Calculated properties

With DFT-LDA, we obtain for copper monochloride (CuCl) [F-43m] (lattice fixed to that of CuBr) a hole effective mass (harmonic mean over directions) of 0.576 m_0. Experiment gives unstrained CuCl (F-43m) a hole mass of 2 m_e (experimental value from a literature table).
Calculations on boron nitride (BN) [P-6m2] ((0001)-plane biaxial strain: -3%) with r2SCAN meta-GGA (remark: doubtful) yield a hole effective mass (harmonic mean over directions) of 0.906 m_0.
With r2SCAN meta-GGA, we obtain for LiPN2 [I-42d] a hole effective mass (harmonic mean over directions) of 1.210 m_0.
With PW91, we obtain for ScYAlN3 [P3m1] a hole effective mass (harmonic mean over directions) of 0.435 m_0.
Calculations on ScYN2 [P4/nmm] with SCAN yield a hole effective mass (harmonic mean over directions) of 0.371 m_0.
Calculations on wurtzite zinc monosulfide [P63mc] ((0001)-plane biaxial strain: +3%) with DFT (PBEsol) yield a hole effective mass (harmonic mean over directions) of 0.370 m_0, an E_strain of 15.13 meV per atom and a half-trace of the in-plane stress tensor (compression negative) of 4.321 GPa. Experimentally, unstrained ZnS (P63mc) has a hole mass of 0.49 m_e (in the basal plane, top).
With DFT (PBEsol), we obtain for barium difluoride (BaF2) [Fm-3m] (lattice fixed to that of PbF2) a hole effective mass (harmonic mean over directions) of 2.823 m_0.
With DFT-LDA, we obtain for ScCuS2 [P3m1] (+1.6% uniaxial strain along [0001]) a hole effective mass (harmonic mean over directions) of 0.373 m_0, an E_strain of 1.754 meV per atom and a σ (uniaxial, tension positive) of 2.254 GPa.